Simulation summary

DFT-r2SCAN gives kotulskite (PdTe) (+2.4% (10-10) biaxial strain, out-of-plane dimension fixed) a phonon-limited resistivity at 300 K of 36.7 μΩ cm. As measured, unstrained PdTe (NiAs-type hexagonal, P63/mmc) has a resistivity of 61.7 μΩ cm (single crystal, 300 K, four-probe resistivity). DFT-PBEsol predicts that Co2ZrBSi [I4mm] has a phonon-limited resistivity at 300 K of 16.9 μΩ cm.